Calculated properties

| Formula | Space group | Case | Functional | Remark | Result | experiment |
|---|---|---|---|---|---|---|
| Y6GeP2Se3 | P-1 | neutral Se vacancy (site 2 of 2), 36-atom cell | r²SCAN | - | mean outward shift of the defect site's first shell of neighbours 0.006 Å; largest shift of a host atom 0.035 Å | - |
| tetragonal AlPt2MgBa(100) surface | I-4m2 | 6.4-Å-thick slab | HSE | - | work function 3.5 eV | - |
| UNi2P2 | I4/mmm | - | r²SCAN | doubtful | volume 14 Å³/atom | - |
| monoclinic AlGaBAs3 | Cm | - | HSE | doubtful | mean electron mass 0.33 m_e | - |
| rhombohedral Ca2N | R-3m | - | r²SCAN | - | lattice constant a 3.591 Å; lattice constant c 19.30 Å | a = 3.624, c = 19.1 Å (powder diffraction) |
| ordered GaSe0.5S0.5 | - | Sb substituting for Se (Sb_{Se}) in a sheet, 1/8 substitution | LDA | - | net spin moment of the cell 0.997 μB; largest spin moment on one atom 0.171 μB | - |
| rhombohedral ThBaSb2(11-20) surface | R-3m | 9.2-Å-thick slab | r²SCAN | - | surface energy 0.8 J/m2 | - |
| Bf-TiB(100) surface | - | 8.1-Å-thick slab | r²SCAN | - | density of states within about 0.2 eV of the Fermi level 0.532 states/eV per atom | - |
| monoclinic ordered CsNa1.5Li0.5As | Pm | Mg substituting for Na (Mg_{Na}) (next to 3 As, 1 Li and 2 Na), 1/12 substitution | r²SCAN+rVV10 | - | substitution energy 0.4 eV | - |
| VNi | P4/mmm | - | PET-OMat-S (machine-learned potential) | - | bulk modulus 193 GPa | - |
| monoclinic ordered CsKSn0.5Ge0.5F6 | C2 | - | r²SCAN | doubtful | hole mass (harmonic mean over directions) 8.345 m_e | - |
| monoclinic Zn3BeSeTe3(010) surface | Cm | 8.3-Å-thick slab | vdW-DF3-opt1 | - | electron affinity 3.6 eV | - |
| Engel's salt (KMgH9C2O10) | - | neutral O self-interstitial (O_{i}), 46-atom supercell, elemental reference states | PBEsol+D3 | doubtful: it includes the strain energy of another functional's geometry | defect formation energy 2.8 eV | - |
| GeAs2 | Pbam | - | r²SCAN+D3(BJ) | - | mean electron mass 0.17 m_e | - |
| triclinic ordered NbWS2.5Se1.5 | P1 | P substituting for Se (P_{Se}) (site 1 of 3), 1/6 substitution | r²SCAN+rVV10 | - | lattice constant a 3.305 Å; lattice constant b 5.729 Å; lattice constant c 12.94 Å; mean distance from the doped site to its 3 nearest neighbours 2.421 Å; change in volume per atom -0.265 % | - |
| rhombohedral TiIn2CaO6 | R3 | neutral vacant Ti site (Va_{Ti}), calculated in a cell of 40 atoms | GGA-PBEsol | - | net spin moment of the cell 4 μB; largest spin moment on one atom 0.548 μB | - |
| CrCo | Pmma | - | r²SCAN+rVV10 | doubtful: it includes the strain energy of another functional's geometry | energy of formation 0.3 eV/atom | - |
| tetragonal Sn3AuBa(100) surface | I4mm | 5.0-Å-thick slab | LDA | - | density of states within about 0.2 eV of the Fermi level 0.695 states/eV per atom | - |
| tetragonal InAuMg2 | P4/mmm | neutral vacant Au site (Va_{Au}), 32-atom supercell, elemental reference states | r²SCAN+D3(BJ)+SOC | doubtful: it includes the strain energy of another functional's geometry | defect formation energy 1.2 eV | - |
| tetragonal FeAgAsO4 | I-4 | - | PBEsol+DMFT | - | theoretical band gap 1.3 eV | - |
| GaAl5As3Sb3 | Pm | neutral Al-on-Sb antisite (site 2 of 3), 48-atom cell | GW (G₀W₀@r²SCAN) | doubtful | theoretical widest gap near the Fermi level 0.601 eV; theoretical gap between filled and empty levels 0.601 eV | - |
| tetragonal SnAg2CaS4 | I-42m | P substituting for S (P_{S}), 1/16 substitution | r²SCAN | - | theoretical widest gap near the Fermi level 1.164 eV; theoretical gap between filled and empty levels 0.000 eV | - |
| hexagonal LaMg3(0001) surface | P6_3/mmc | 5.2-Å-thick slab | vdW-DF-C09 | doubtful: it includes the strain energy of another functional's geometry | surface energy 1.0 J/m2 | - |
| orthorhombic BiNa2Cs | Pmmn | neutral vacant Bi site (Va_{Bi}), calculated in a cell of 32 atoms | GGA-PBEsol | - | density of states within about 0.4 eV of the Fermi level 0.229 states/eV per atom | - |